| Compound | Symmetry | System | Theory | Remark | Result | experimental value |
|---|---|---|---|---|---|---|
| Ti₂HfCN₂ | Imm2, no. 44 | (010) facet, 6.5 Å thick | optB88-vdW | - | DOS within ~0.2 eV of E_F 0.316 states/eV per atom | - |
| HfZrGe₂O₈ | I4̄m2, no. 119 | In-for-Ge substitution (In_Ge) (site 1 of 2), 1 in every 6 substituted | GGA-PBEsol | doubtful | net spin magnetisation per cell 0.307 μ_B; largest atomic spin magnetic moment 0.034 μ_B | - |
| ZnSiN2 | P3m1 | - | LDA | - | unit cell dimension a 3.018 Å; c-axis lattice parameter 5.138 Å | - |
| NbSF₂ | P4/mmm, no. 123 | neutral missing S atom (v_S), calculated in a cell of 32 atoms | GGA-PBE | - | DOS within ~0.4 eV of E_F 0.577 states/eV per atom | - |
| InGaPSb | P3m1, no. 156 | Sn-for-Ga substitution (Sn_Ga) (next to 4 P), x_Sn = 25% | r²SCAN | - | computed HOMO-LUMO gap 0.000 eV | - |
| beta-brass (CuZn) | Pm3̄m, no. 221 | Nb-for-Zn substitution (Nb_Zn), 1 in every 16 substituted | GGA-PBEsol | - | DOS within ~0.4 eV of E_F 0.381 states/eV per atom | - |
| SrCu2Sb2 | P4/nmm | Bi substituting for Sb (5-fold site), 25% Bi | GGA-PBEsol | - | unit cell dimension a 4.556 Å; c-axis lattice parameter 10.73 Å; avg. dopant–NN distance (5 neighbors) 2.698 Å; change in average atomic volume 2.309 % | - |
| C15 LaRu2 | Fd-3m | Pt substituting for Ru, 1 in 16 | AM05 | - | DOS within ~0.4 eV of E_F 1.362 states/eV per atom | - |
| GeSiC | P3m1, no. 156 | - | GGA-PBE | - | unit cell dimension a 3.353 Å; c-axis lattice parameter 8.819 Å; crystallographic density D_x 4.361 g/cm^3; ⟨d_NN⟩ 1.981 Å; minimum distance between any two atoms 1.912 Å | - |
| Heusler MnNi₂Sn | Fm3̄m, no. 225 | (110) facet, 4.2 Å thick | r²SCAN | - | total magnetic moment per atom 1.25 μ_B/atom | - |
| B₆P (boron subphosphide) | R3̄m, no. 166 | S-for-P substitution (S_P), 1 in every 4 substituted | rSCAN | - | net spin magnetisation per cell 1 μ_B; largest atomic spin magnetic moment 0.213 μ_B | - |
| monoclinic ZrO2 | P21/c | - | HSE06@PBE | - | computed largest energy gap near the Fermi level 5.566 eV; computed HOMO-LUMO gap 5.566 eV | band gap 5.5 eV |